First-principles data

Crystal & Symmetry & Case & Method & Remark & Result & lab value \\
\hline
LiTaIrAl & F-43m, No. 216 & external pressure of 12 GPa & Hartree-Fock & - & computed band gap 6.3 eV & - \\
YScIn2N4 & C2/m, No. 12 & - & SOGGA & - & CBM effective mass 0.19 m_0 & - \\
SnMoS2Se2 & P-6m2, No. 187 & - & r2SCAN+rVV10 & without LO-TO splitting & highest phonon wavenumber at q = 0 (without LO–TO splitting) 374 cm^-1 & - \\
Hg2Cd3S2Te3 & Imm2, No. 44 & - & BEEF-vdW & - & formation enthalpy -0.3 eV/atom & - \\
Cu2MoBr6 & R-3 & - & r2SCAN+D3(BJ) & - & average volume per atom 26 Å³/atom & - \\
BaSrSn & F-43m, No. 216 & - & DFT-LDA & - & lowest q = 0 optical phonon frequency ν_opt (minus sign if imaginary) 95.09 cm^-1 & - \\
Ni5AsTe2 & I4/mmm & - & rVV10 & - & average volume per atom 17 Å³/atom & - \\
VF5 & P4/n & at 1.5 GPa & evGW@r2SCAN & - & computed band gap 9.4 eV & - \\
Pt2SSe & P-4m2 & -1% uniaxial strain along [110] & PET-OMAD-S (machine-learned potential) & without LO-TO splitting & highest phonon wavenumber at q = 0 (without LO–TO splitting) 419 cm^-1 & - \\
B2PN & I-42d, No. 122 & - & DFT (PBEsol) & - & bulk modulus B0 243 GPa & - \\
Ti2CuPb & P4/mmm, No. 123 & - & DFT (PBEsol) & - & bulk modulus B0 122 GPa & - \\
AlPO4 & Cmmm, No. 65 & - & TASK & - & computed band gap 5.2 eV & AlPO4 (phase not stated): optical gap = 8.1 eV \\
Sc2SSe2 & Immm & -1.5% biaxial strain in the (001) plane & r2SCAN meta-GGA & - & average volume per atom 23 Å³/atom & - \\
Zr2SSeTe2 & P3m1 & - & rVV10 & - & average DOS within approximately ±0.2 eV of the Fermi level 0.499 states/eV per atom & - \\
Pb3O4 & Pbam, No. 55 & (100) in-plane biaxial strain of -0.75% & PET-OMat-S (machine-learned potential) & - & average volume per atom 18 Å³/atom & unstrained Pb3O4 (P42/mbc): volume = 18.20 Å³/atom (293 K, diffraction) \\
Ti3Pt3PbSi2 & Imm2 & - & sX-LDA & - & computed band gap 0.9 eV & - \\
VPt2S3Se3 & P3m1 & - & rVV10 & - & magnetization M 0.1 μ_B/atom & - \\
AgSbSn2 & P4/mmm, No. 123 & - & r2SCAN meta-GGA & - & average volume per atom 24 Å³/atom & - \\
In3Al3As2Sb4 & P3m1, No. 156 & - & PET-MAD-S 1.6 (machine-learned potential) & - & GH 24.75 GPa; VRH-averaged elastic modulus E 63.85 GPa; stiffness matrix element C11 86.44 GPa; stiffness matrix element C12 33.30 GPa; stiffness matrix element C13 29.43 GPa; stiffness matrix element C33 99.66 GPa & - \\
MgHfPd2 & Fm-3m & - & PET-OMAD-S (machine-learned potential) & - & average volume per atom 17 Å³/atom & - \\
NbZr2CN2 & Imm2, No. 44 & - & PET-OMAD-S (machine-learned potential) & - & average volume per atom 12 Å³/atom & - \\
Co2FeAl & Fm-3m, No. 225 & -1.5% uniaxial strain parallel to [111] & optB88-vdW & - & average volume per atom 11 Å³/atom & - \\
double perovskite Ba2ScNbO6 & - & - & DFT (PBEsol) & - & computed band gap 2.8 eV & - \\
Ti3Mo5 & P4mm, No. 99 & - & PET-MAD-S 1.6 (machine-learned potential) & without LO-TO splitting & highest phonon wavenumber at q = 0 (without LO–TO splitting) 264 cm^-1 & - \\
La4S2TeSeH4 & C2/m, No. 12 & - & r2SCAN meta-GGA & - & ρ 5.813 g cm⁻³; average distance from each atom to its closest neighbor 2.609 angstrom; a-axis length 17.61 angstrom; unit-cell parameter b 4.121 angstrom; lattice constant c 7.150 angstrom; interaxial angle β in the conventional cell 113.9 degrees & - \\
Na3Ca3P2Sb & P-62m & - & DD-RSH-CAM & - & computed Eg (direct) 1.448 eV & - \\
Sc3RuAg2 & P4/mmm, No. 123 & constrained to the Sc3RuPt2 lattice & r2SCAN meta-GGA & - & average DOS within approximately ±0.2 eV of the Fermi level 0.549 states/eV per atom; Drude plasma energy ħω_p averaged over directions 5.414 eV; intraband plasma frequency ωp (E ∥ ab) 5.087 eV; c-axis unscreened plasma energy 6.014 eV; direction-averaged ρλ 9.830 10⁻¹⁶ Ω m²; in-plane ρ0 × λ (⊥ c) 10.66 10⁻¹⁶ Ω m² & - \\
Mo2W2Se3S5 & Cm, No. 8 & - & GFN1-xTB (tight binding) & doubtful: it relaxed to a cell whose proportions differ from the given one's by over 8% & frequency of the highest optical mode at Γ in the computed cell 429.6 cm^-1; mixing enthalpy with respect to P-6m2 MoWSe4 and P-6m2 MoWS4 -31.71 meV atom⁻¹ & - \\
LaCuSeTe & R-3m, No. 166 & - & MACE-MPA-0 (machine-learned potential) & without LO-TO splitting & highest phonon wavenumber at q = 0 (without LO–TO splitting) 172 cm^-1 & - \\
Ca4SbCl5 & Immm, No. 71 & - & r2SCANh & - & computed band gap 2.1 eV & - \\
MgCu2GeSe4 & I-42m & - & HSE06 hybrid DFT & - & average volume per atom 23 Å³/atom & - \\
Pd2P & Fm-3m, No. 225 & constrained to the Cu2P lattice & r2SCAN meta-GGA & - & electrical resistivity at 300 K 13 μΩ·cm & - \\